DFT results

Within r2SCAN-L, AsGeNiZr [#129] is found to have a magnetization M of 0.07 μB/atom.
AlB2-type CrB2 [P6/mmm] (+1.5% biaxial strain in the (0001) plane) was studied in vdW-DF-cx, where its DOS within ~0.2 eV of EF equals 0.841 states/eV per atom, its mean magnitude of the group velocity on the Fermi surface equals 2.800 10⁵ m/s, its spin polarisation in the vicinity of the Fermi level equals 46.76 % and its largest single-site spin moment (m_max) equals 0.363 μ_B. Measurements on unstrained CrB2 (hexagonal C32 (AlB2-type), P6/mmm) find an ordered moment of 0.5 μB (single crystal, for Cr, neutron scattering).
S₂Se₂Sn₇Te₃ [#166] (-1.2% biaxial strain in the (0001) plane) was studied in SG4, where its volume per atom equals 26.7 A^3/atom.
A two-dimensional (2D) nanosheet of GeSeTe (+1% biaxial strain in its plane) was studied in HSE12s, where its vacuum work function equals 5.58 eV.
FNbO₃Tl₂ [#107] was studied in HSE06 hybrid DFT (remark: doubtful), where its electron effective mass equals 0.46 m0.
Within r2SCAN+D3(BJ)-ATM, CaMg5GaSn [C2/c] is found to have a DOS within ~0.4 eV of EF of 0.321 states/eV per atom.
Within mBEEF, TaAsSe [P4/nmm] (on the lattice of UAsSe) is found to have a DOS within ~0.2 eV of EF of 0.728 states/eV per atom.
Within EAM (force field), Ag₂Cu₂Pd₃ [#12] is found to have a wavenumber of the lowest-lying optical phonon at the Brillouin zone centre (negative if imaginary) of 88.20 1/cm.
scheelite-type F₄SrZn (+1.5% biaxial strain in the (100) plane, other dimensions held) was studied in HSE06 hybrid DFT, where its theoretical lowest direct bandgap equals 7.448 eV and its median energy of optical excitations equals 16.04 eV.
Within r2SCAN meta-GGA, Ti7CoCu8 [Pmm2] is found to have a DOS within ~0.4 eV of EF of 0.621 states/eV per atom.
Within r2SCAN+rVV10, ordered Zr₀.₂Ti₀.₈Se₂ [#164] (at 4 GPa) is found to have a DOS within ~0.4 eV of EF of 0.292 states/eV per atom.
ordered SnS₀.₄Se₀.₂Te₀.₄ [#12] was studied in DFT (PBEsol), where its formation energy equals -0.37 eV per atom.
ordered In₀.₅Al₀.₅Sb [#115] (at 2 GPa) was studied in GLLB-SC (remark: doubtful), where its electron effective mass equals 0.13 m0.
SbP5 [Cm] (-4.5% biaxial strain in the (001) plane) was studied in M11-L, where its DOS within ~0.2 eV of EF equals 0.124 states/eV per atom.
Within DFT (PBEsol), AuSnSr₂ [#38] is found to have a DOS within ~0.2 eV of EF of 0.798 states/eV per atom, a mean magnitude of the group velocity on the Fermi surface of 3.307 10⁵ m/s, a G_VRH of 14.29 GPa, a Young's modulus (Voigt–Reuss–Hill average) of 37.97 GPa, a Hill-averaged Poisson ratio of 0.329 and a polycrystalline P-wave velocity of 2.946 km s⁻¹.
SrNbSb2 [R-3m] was studied in MS2, where its DOS within ~0.2 eV of EF equals 0.677 states/eV per atom and its mean magnitude of the group velocity on the Fermi surface equals 3.142 10⁵ m/s.
Within DFT (PBEsol), ordered Hf₀.₅Ti₀.₅O₂ [#59] is found to have an electron effective mass of 0.91 m0.
Within PET-OMat-S (machine-learned potential), Al₃N₄Sb [#8] is found to have a G_VRH of 29.47 GPa, a Young's modulus (Voigt–Reuss–Hill average) of 77.25 GPa, a Hill-averaged Poisson ratio of 0.311, a polycrystalline P-wave velocity of 5.409 km s⁻¹, a polycrystalline transverse sound velocity of 2.835 km s⁻¹ and a Debye characteristic temperature from elastic data of 385.8 K.
Within MACE-MPA-0 (machine-learned potential), Cl₆Mg₂Pb [#162] is found to have an elastic tensor component C44 of 17.44 GPa, a Hill-averaged Poisson ratio of 0.298, a polycrystalline P-wave velocity of 3.916 km s⁻¹, a polycrystalline transverse sound velocity of 2.099 km s⁻¹ and a Debye characteristic temperature from elastic data of 235.1 K.
Pd₂RuSi₄ [#166] was studied in r2SCAN meta-GGA, where its formation energy equals -0.27 eV per atom.
Within PBEsol+DMFT, Co₄Hf₅W [#123] is found to have a largest lasting magnetic moment of any d shell in the paramagnetic regime of 0.537 μ_B, an instantaneous d-shell moment (maximum over sites) of 1.496 μ_B and a m*/m_band of 1.636.
Within SevenNet-0 (machine-learned potential), HfMo₂N₄V [#156] (-1% biaxial strain in the (0001) plane) is found to have an E_strained − E_unstrained of 3.210 meV per atom and a ⟨σ∥⟩ (tension positive) of -4.873 GPa.
C₃₄H₂₈N₄ [#12] was studied in r2SCAN+D3(BJ) (remark: doubtful: two programs disagree under rVV10), where its b lattice parameter equals 6.658 Å. In experiments on C34H28N4 (C2/m), b = 6.837 Å (single crystal, 296 K, single-crystal X-ray diffraction, on the paper's own axes).
Br₆K₂Ta [#225] (+2.4% uniaxial strain along [110], other dimensions held) was studied in r2SCAN+SOC, where its theoretical bandgap energy equals 0.00 eV.